Simulation summary

Compound  Space group  Case  experiment  Method  Remark  Result
tetragonal HfNb2Mo  #123  -  -  r²SCAN  -  electronic DOS in a window of about ±0.2 eV centered on the Fermi energy 1.169 states/eV per atom; avg. Fermi velocity vF 4.277 10⁵ m/s
tetragonal Sr4SnP  #123  -  -  MS1  -  volume per atom 38 Å³ per atom
tetragonal GeSi2  #119  -  -  M11  -  calculated minimum direct band gap 5.170 eV
monoclinic Ti2Ni3  #12  using the Ti2Pt3 cell parameters  -  GGA-PBEsol  -  electronic DOS in a window of about ±0.2 eV centered on the Fermi energy 1.143 states/eV per atom
orthorhombic ordered Ba0.25Ca0.75Se  #65  using the BaCa3S4 cell parameters  -  r²SCAN  without LO-TO splitting  highest optical phonon frequency at Γ 263 cm-1
In3GaAl2P4As2  Cm  -  -  vdW-DF3-opt1  -  effective mass of electrons 0.07 m_e
Ba2Ag2Bi2SeS5  Pm  -  -  PBEsol+D3  doubtful: it includes the strain energy of another functional's geometry  BaAgBiSe3–BaAgBiS3 mixing energy (P21/m endmembers as reference) 2.183 meV atom⁻¹
CrCdGaF6  P312  -  -  PBEsol+DMFT  -  largest paramagnetic-state d-shell local moment at long times 2.935 Bohr magnetons; max. d-shell μ_inst 3.019 Bohr magnetons
RuBiSe  P21/c  -  -  PET-OMAD-S (machine-learned potential)  -  bulk elastic modulus 113 GPa
CaMg5As4  P-3m1  -  -  MACE-MPA-0 (machine-learned potential)  -  bulk elastic modulus 52 GPa
tetragonal silicon(IV) iodide  #121  -  -  rev-vdW-DF2  -  calculated minimum direct band gap 2.344 eV
CaCu4As2  R-3m  +2.25% shear strain between [0001] and [1-100]  -  GGA-PBEsol  without LO-TO splitting  highest optical phonon frequency at Γ 227 cm-1
Ta2NbIr  Fm-3m  -  -  GGA-PBEsol  -  formation energy per atom -0.4 eV/atom
α-stannous sulfide  #62  -2.25% [010] uniaxial strain, lateral dimensions fixed  unstrained SnS (orthorhombic puckered-layer (Pmcn), Pnma): smallest direct gap = 1.28 eV (300 K, polarized reflection/transmission)  B3PW91  -  calculated minimum direct band gap 2.159 eV
monoclinic Pb2Ge3C  #8  -  -  HSE  -  electronic DOS in a window of about ±0.2 eV centered on the Fermi energy 0.081 states/eV per atom
Cu2CdSiS2Se2  Fmm2  -  -  GGA-PBEsol  -  volume per atom 20 Å³ per atom
orthorhombic Ti7Cr  #65  -  -  GGA-PBEsol  -  Debye temperature (elastic) 375.8 K
trigonal RbNaTeI6  #149  -  -  PET-MAD-S 1.6 (machine-learned potential)  doubtful: it relaxed to a cell whose proportions differ from the given one's by over 8%  bulk elastic modulus 9 GPa
orthorhombic MgLuNO  #26  using the MgLaNO cell parameters  -  DD-r2SCANH  -  calculated electronic band gap 3.4 eV
CdZn2Se3  P3m1  at 3 GPa  -  WC  -  calculated minimum direct band gap 0.763 eV
rhombohedral Hg3Mg4Se7  #146  -  -  PET-OMat-S (machine-learned potential)  -  C44 13.22 GPa; highest phonon frequency at q = 0 for the cell used in the calculation 276.5 cm-1; ν (Hill average) 0.343; polycrystalline longitudinal sound velocity 3.502 km s⁻¹; speed of sound (shear waves, polycrystal) 1.713 km s⁻¹; Debye temperature (elastic) 187.6 K
delta′-niobium(III) nitride  #194  -0.75% uniaxial strain parallel to [1-100]  -  CHGNet 0.3.0 (machine-learned potential)  without LO-TO splitting  highest optical phonon frequency at Γ 380 cm-1
Cd4S2SeTe  Cm  -  -  MGGAC  -  effective mass of electrons 0.18 m_e
orthorhombic Ca3Mg3Ge2O2  #42  -  -  MACE-MPA-0 (machine-learned potential)  -  shear modulus (VRH average) 32.07 GPa; Hill-averaged Young's modulus 81.35 GPa; highest phonon frequency at q = 0 for the cell used in the calculation 347.5 cm-1; ν (Hill average) 0.269; polycrystalline longitudinal sound velocity 5.564 km s⁻¹; speed of sound (shear waves, polycrystal) 3.130 km s⁻¹